Simulation summary

rhombohedral Mo₂W₂Ta (R3̄m, rhombohedral); PBEsol; cell volume per atom: 15.9 Å³/atom
orthorhombic GaInZn₄La₂ (Pmm2, orthorhombic); PBEsol; cell volume per atom: 20.7 Å³/atom
CdBi2S4 (C2/m); PBEsol; cell volume per atom: 23.9 Å³/atom
YO2 (C2/m); r2SCAN; cell volume per atom: 12.9 Å³/atom; vs experiment: YO2 (P21/c): volume 17.16 Å³/atom (diffraction)
monoclinic Pd₄NiCu₂ (C2/m, monoclinic); r2SCAN; cell volume per atom: 13.5 Å³/atom
orthorhombic Ni₃Fe₂Mn₂ (Imm2, orthorhombic); r2SCAN (remark: doubtful); cell volume per atom: 12.0 Å³/atom
tetragonal VGeO₄ (I4₁md, tetragonal); MACE-MPA-0 (machine-learned potential); cell volume per atom: 10.1 Å³/atom
tetragonal CuCdSi₂P₄ (I4̄, tetragonal); PBEsol; cell volume per atom: 19.1 Å³/atom
Ba2Sr3Ta4O15 (P3m1); HSE06; cell volume per atom: 13.8 Å³/atom
As4O2SeS3 (Cm); r2SCAN+D3(BJ); cell volume per atom: 19.5 Å³/atom
Ru3Ir2NiAl2 (P4/mmm); r2SCAN; cell volume per atom: 13.2 Å³/atom
RuCo2Cu (I-4m2); PBEsol (remark: doubtful); cell volume per atom: 11.2 Å³/atom
rhombohedral BiZnK₂Cs₂Sb (R3m, rhombohedral); TPSSh; cell volume per atom: 49.3 Å³/atom
monoclinic Al₂AgBa (C2/m, monoclinic); r2SCAN; cell volume per atom: 27.1 Å³/atom
cubic Zn₁₂Mn (Im3̄, cubic); PBEsol; cell volume per atom: 14.4 Å³/atom
Cu2Al (Cmcm); r2SCAN; cell volume per atom: 12.3 Å³/atom
Zn2GeSiAs4 (I-4); MS1; cell volume per atom: 22.2 Å³/atom
monoclinic Sr₆Se₂Te₃S (Cm, monoclinic); r2SCAN; cell volume per atom: 33.6 Å³/atom
orthorhombic Al₃PAsSb (C222₁, orthorhombic); MACE-MPA-0 (machine-learned potential); cell volume per atom: 24.1 Å³/atom
monoclinic GaPd₂Pt₃ (C2/m, monoclinic); r2SCAN; cell volume per atom: 15.0 Å³/atom
tetragonal Sn₂In₂RuMn (P42₁2, tetragonal); PBEsol; cell volume per atom: 19.4 Å³/atom
AuPb3 (I-42m); EAM (force field); cell volume per atom: 27.5 Å³/atom; vs experiment: volume 26.27 Å³/atom (diffraction)
orthorhombic ordered Hf₀.₇Zr₀.₃ (Immm, orthorhombic); r2SCAN; cell volume per atom: 22.5 Å³/atom
tetragonal Ni₂RuW (P4/mmm, tetragonal); PBEsol; cell volume per atom: 12.4 Å³/atom